DFT results

PBEsol predicts that tetragonal Mg2CdO3 (space group I4/mmm) has a lowest ω_opt(Γ) (< 0 if imaginary) of 131.9 cm-1, a directionally averaged lattice thermal conductivity κ_L at 300 K of 5.805 W m⁻¹ K⁻¹, a κ_ph(300 K) perpendicular to the c axis of 6.913 W m⁻¹ K⁻¹ and a directionally averaged lattice thermal conductivity at 300 K without isotope scattering of 5.876 W m⁻¹ K⁻¹.

PET-OMat-S (machine-learned potential) predicts that Al5N4As (space group Imm2) has a Voigt–Reuss–Hill shear modulus of 90.43 GPa, a Young's modulus (Voigt–Reuss–Hill average) of 225.2 GPa, a Voigt-Reuss-Hill Poisson ratio ν_VRH of 0.245, a Vickers hardness (empirical model) of 13.65 GPa, a v_L (polycrystal) of 8.660 km s⁻¹ and a transverse elastic wave velocity in the polycrystal of 5.032 km s⁻¹.

HISS predicts that Ti2Sn (space group P63/mmc) has an average volume per atom of 17.7 Å³/atom. Measurements on Ti2Sn (P63/mmc) find a volume of 17.81 Å³/atom (diffraction).

PBEsol gives Pb3Zr2HfO9 (space group P3m1) an elastic constant C13 of 84.08 GPa, an elastic constant C33 of 186.6 GPa, an elastic constant C44 of 46.52 GPa, a Voigt-Reuss-Hill Poisson ratio ν_VRH of 0.312, a v_L (polycrystal) of 4.918 km s⁻¹ and a transverse elastic wave velocity in the polycrystal of 2.570 km s⁻¹.

r2SCAN predicts that monoclinic ordered Mg0.25Zn0.75GeO3 (space group C2) has an orientationally averaged electronic relative permittivity ε_r,∞ of 3.582 and an orientationally averaged refractive index in the long-wavelength limit of 1.893.

r2SCAN gives trigonal ordered Nb0.5Ta0.5Al5 (space group P312) an ab-plane electron-phonon resistivity at 300 K of 48.67 uOhm cm, a phonon resistivity ρ_ph parallel to c at T = 300 K of 37.40 uOhm cm, an electron-phonon coupling constant λ of 0.549 and an electronic MFP λ_e (T = 300 K) of 4.638 nm.

HSE12s+SOC predicts that LaRu2AsP (space group I4mm) has a near-Fermi-level density of states (DOS, window half-width ≈ 0.2 eV) of 0.391 states/eV per atom.

HISS gives rhombohedral ordered Mg0.25Cd0.75S (space group R3m) (-4.5% biaxial strain in the (10-10) plane) a calculated direct band gap of 2.865 eV, an E_strain of 28.01 meV/atom and an average in-plane stress (tensile positive) of -4.044 GPa.

PBEsol predicts that rhombohedral Ti2WC2 (space group R3m) has an elastic constant C33 of 475.5 GPa, an elastic constant C44 of 138.6 GPa, a Voigt-Reuss-Hill Poisson ratio ν_VRH of 0.262, a v_L (polycrystal) of 7.071 km s⁻¹, a transverse elastic wave velocity in the polycrystal of 4.014 km s⁻¹ and a Debye temperature from elastic constants of 590.8 K.

PBEsol gives tetragonal BaAuIn2Ge (space group I4mm) an elastic constant C33 of 91.18 GPa, an elastic constant C44 of 33.76 GPa, a Drude plasma energy ħω_p averaged over directions of 4.291 eV, a basal-plane Drude plasma energy ħω_p of 4.830 eV, an intraband plasma energy for polarisation parallel to the c axis of 2.929 eV and a mean ρ_0 × λ over crystal directions of 20.86 10⁻¹⁶ Ω m².

PET-OMat-S (machine-learned potential) gives ZnNi2AuN (space group P4/mmm) (remark: without LO-TO splitting) a highest-frequency Γ mode without LO–TO splitting of 527 cm-1.

r2SCAN predicts that rock-salt ZnO (space group Fm-3m) has an average volume per atom of 9.7 Å³/atom. Experiment gives ZnO (P63mc) a volume of 11.90 Å³/atom (293 K, diffraction).

LDA predicts that tetragonal CaSiN2 (calcium silicon nitride) (space group I-42d) has a CBM effective mass of 1.35 m0.

LDA gives tetragonal Li6S2Se (space group I4/mmm) an E_f of -1.46 eV per atom.

rVV10 gives trigonal WHfSe3Te (space group P3m1) a mass density of 8.235 g cm⁻³, a mean NN distance of 2.700 Å, a lattice parameter a of 3.544 Å, a lattice parameter c of 26.94 Å and an average Hf-site bond length (6 nearest neighbors) of 2.784 Å.

HSE06+D3 gives trigonal CaMgVI6 (space group P312) (-1% biaxial strain in the (0001) plane) (remark: without LO-TO splitting) a highest-frequency Γ mode without LO–TO splitting of 234 cm-1.

r2SCAN+SOC gives trigonal TiNb2Mo2N5 (space group P3m1) an average volume per atom of 10.3 Å³/atom.

PBEsol predicts that monoclinic TiHfMoSi6 (space group P2) has an intrinsic resistivity at 300 K of 17.7 uOhm cm.

HSE06 predicts that triclinic CuInPbTe3Se (space group P1) has an E_f of -0.27 eV per atom.

PET-OMAD-S (machine-learned potential) gives orthorhombic GaAl5Sb6 (space group C222) a Debye temperature from elastic constants of 274.1 K.

r2SCAN+D3(BJ)-ATM predicts that trigonal HgB2Si8N8 (space group P-3m1) has an E_f of 1.17 eV per atom.

MACE-MPA-0 (machine-learned potential) predicts that orthorhombic Sc4Se3O4 (space group Amm2) (remark: without LO-TO splitting) has a highest-frequency Γ mode without LO–TO splitting of 488 cm-1.

PET-OMat-S (machine-learned potential) predicts that tetragonal FeCo2Pd (space group P4mm) has an E_f of 0.01 eV per atom.

MACE-MPA-0 (machine-learned potential) predicts that Y5Pb2O12 (space group C2/m) has a bulk modulus B_0 of 132 GPa.

BEEF-vdW predicts that chalcopyrite zinc silicon nitride (+2.4% biaxial strain in the (001) plane) has an average volume per atom of 10.8 Å³/atom.

PBEsol gives In3AlAsSb3 (space group P3m1) a near-Fermi-level density of states (DOS, window half-width ≈ 0.2 eV) of 0.039 states/eV per atom, a Voigt–Reuss–Hill shear modulus of 22.71 GPa, a Young's modulus (Voigt–Reuss–Hill average) of 58.80 GPa, an elastic constant C11 of 79.96 GPa, an elastic constant C12 of 35.29 GPa and an elastic constant C13 of 25.98 GPa.

PBEsol gives monoclinic Sr2SnPbSi (space group Pm) (remark: without LO-TO splitting) a highest-frequency Γ mode without LO–TO splitting of 282 cm-1.

HSE06+D3 gives ZnBr2 (space group P-3m1) a calculated bandgap of 4.52 eV.

HSE06 predicts that NbPt2Al (space group P4/mmm) has an average volume per atom of 15.1 Å³/atom.

r2SCAN predicts that orthorhombic ordered Mg0.25Hg0.75Te (space group Amm2) has a lowest ω_opt(Γ) (< 0 if imaginary) of 15.75 cm-1.

OFR2 predicts that rhombohedral Ni5AuSn6 (space group R-3) has a near-Fermi-level density of states (DOS, window half-width ≈ 0.4 eV) of 0.482 states/eV per atom.

r2SCAN gives Y10BC (space group C2/m) an E_f of -0.09 eV per atom.